When A15 V3Si (space group Pm-3n, No. 223) is calculated with DFT-LDA, the energy of formation is -0.51 eV/atom. Measurements on V3Si (Pm-3n) find a formation enthalpy of -36 kcal/mol, or -0.39 eV/atom (298 K). When alpha-ThSi2-type LaSi2 is calculated with AM05, the lattice constant a is 4.266 Å and the lattice constant c is 13.798 Å. In the lab, it shows a = 4.3, c = 13.84 Å. When goslarite (ZnSO4·7H2O) is calculated with AM05, the calculated least direct gap is 5.03 eV. We ran G0W0 and the Wannier-Mott model, for the lowest exciton, which may be dark or indirect on marcasite-type OsP2 (at the r²SCAN equilibrium geometry) (remark: estimated for the indirect exciton, with the direct one at 1.49 eV, and with the binding by the Wannier–Mott model) and found that its calculated optical gap is 1.16 eV. Experimentally, it has an optical gap of 1.2 eV (at 300 K, by optical reflectance, on a polycrystal). We ran GGA-PBE on SbSBr (space group Pnma, No. 62) and found that its lattice constant a is 8.576 Å, its lattice constant b is 3.990 Å and its lattice constant c is 10.885 Å. Measurements on SbSBr (Pnma) find a = 8.178, b = 3.934, c = 9.7 Å (diffraction, on the paper's own axes). When EuCdGeSe4 (space group Ama2) is calculated with revPBE+D3, the energy of formation is -0.88 eV/atom. When Nb2SnC MAX phase (space group P63/mmc, No. 194) is calculated with r2SCANh, the lattice constant a is 3.257 Å and the lattice constant c is 13.719 Å. Experiment gives it a = 3.238 Å (powder, X-ray diffraction). We ran AM05 on pyrite-type RuO2 and found that its spin moment of Ru is 0.00 μB. We ran HSEsol on NaCl-type LaTe and found that its bulk modulus is 65 GPa. Measurements on LaTe (Fm-3m) find a bulk modulus of 60.6 GPa. We ran r2SCANh on spinel MnFe2O4 (space group Fd-3m, No. 227) (geometry: r2SCAN+U) and found that its calculated band gap is 1.19 eV. When MnFe2O4 (Fd-3m) is measured, the band gap is 1.5 eV (nanostructure, 6 nm, diffuse reflectance). When hexagonal Pd2Ge is calculated with revTPSS, the lattice constant a is 6.795 Å and the lattice constant c is 3.292 Å. Measurements on it find a = 6.712, c = 3.408 Å (Fe2P type). We ran RPBE on KPb2Cl5 (space group P21/c, No. 14) (remark: the highest polar mode's) and found that its TO phonon at Γ is 202 cm⁻¹. We ran HSEsol on Th2S3 (space group Pnma, No. 62) and found that its calculated band gap is 0.00 eV. We ran GGA-PBE on W10O29 (space group P2/m) and found that its energy of formation is -2.17 eV/atom. As measured, W10O29 (P2/m) has a formation enthalpy of -16200 kJ/mol for W20O58 (monoclinic). When ZrPt (space group Cmcm, No. 63) is calculated with r2SCAN+rVV10, the volume is 18.9 Å³/atom. When ZrPt (Pm-3m) is measured, the volume is 18.13 Å³/atom (diffraction). When magnesite (MgCO3) (space group R-3c, No. 167) is calculated with GGA-PBE, the electronic permittivity is 2.76.